When β-Rb₂CO₃ (Pnma, No. 62) is calculated with HSE06, the calculated band gap is 5.03 eV.

We ran HSE06 on Rb₃ZnMn₂F₉ (P-3m1, No. 164) and found that its calculated band gap is 5.23 eV.

When Mg2VO3 (P-3m1) is calculated with HSE06, the calculated band gap is 3.15 eV.

We ran HSE06 on Fe₄O₃F₅ (Cmcm, No. 63) and found that its calculated band gap is 1.57 eV.

When Ca10Sb4O3 (I4/mmm) is calculated with r2SCAN, the calculated band gap is 0.00 eV.

When (NH₄)₂ReCl₆ (Fm-3m, No. 225) is calculated with HSE06, the calculated band gap is 2.74 eV.

We ran r2SCAN on YSc₂Ga (Cmcm, No. 63) and found that its calculated band gap is 0.00 eV.

When RbCoVCl₆ (C2, No. 5) is calculated with r2SCAN+U+rVV10, the calculated band gap is 1.48 eV.

We ran r2SCAN on Ca₄MgRu (C2/c, No. 15) and found that its calculated band gap is 0.00 eV.

When Tl₃AgTe₂ (P2₁/c, No. 14) is calculated with HSE06, the calculated band gap is 0.90 eV.

We ran r2SCAN on Cs₂PdCl₂F₄ (I4/mmm, No. 139) and found that its calculated band gap is 1.83 eV.

When Cu3V(PO4)4 (Pm) is calculated with HSE06, the calculated band gap is 0.60 eV.

We ran r2SCAN on LaMgMnSi2 (I-4m2) and found that its calculated band gap is 0.00 eV.

We ran HSE06 on RbAgTeCl6 (P312) and found that its calculated band gap is 3.72 eV.

We ran HSE06 on Li₂SiF₆ (P321, No. 150) and found that its calculated band gap is 11.03 eV.

When scheelite-type BaMoO4 (I41/a) is calculated with HSE06, the calculated band gap is 5.59 eV. When BaMoO4 (I41/a) is measured, the band gap is 4.43 eV (Urbach fit of absorption edge).

When RbPtWO₆ (Imma, No. 74) is calculated with HSE06, the calculated band gap is 0.07 eV.

When RbNaNbCl₆ (P-31c, No. 163) is calculated with r2SCAN+rVV10, the calculated band gap is 0.42 eV.

When NdRuSi2 (P21/m) is calculated with r2SCAN (remark: 4f levels left out), the calculated band gap is 0.00 eV.

When TlMnGeSe₃ (P2₁/m, No. 11) is calculated with r2SCAN+rVV10, the calculated band gap is 0.00 eV.

We ran HSE06 on AlVMoO₆ (P4₂nm, No. 102) and found that its calculated band gap is 1.75 eV.

When K₂LaPuS₄ (P2/m, No. 10) is calculated with HSE06, the calculated band gap is 2.22 eV.

When Rb3AlBi2 (Ibam) is calculated with HSE06, the calculated band gap is 0.60 eV.

We ran r2SCAN on Ga(SO₄)F (P-1, No. 2) and found that its calculated band gap is 5.28 eV.

We ran r2SCAN on Yb₅Ru₁₉P₁₂ (P-62m, No. 189) and found that its calculated band gap is 0.00 eV.

When RuRhCuGe (F-43m, No. 216) is calculated with HSE06, the calculated band gap is 0.00 eV.

When KCu₇S₄ (P1, No. 1) is calculated with HSE06, the calculated band gap is 1.46 eV.

We ran r2SCAN on VSb (Pnma, No. 62) and found that its calculated band gap is 0.40 eV.

When Ti₅VN₃ (Cmmm, No. 65) is calculated with HSE06, the calculated band gap is 0.00 eV.

When La₂MgAlO₆ (R-3, No. 148) is calculated with HSE06, the calculated band gap is 0.00 eV.

When RbEuPO4 (Pnma) is calculated with HSE06, the calculated band gap is 3.58 eV.

We ran GW (G0W0 from r2SCAN) on Bi₂O₂Se (C2/c, No. 15) and found that its calculated band gap is 1.71 eV.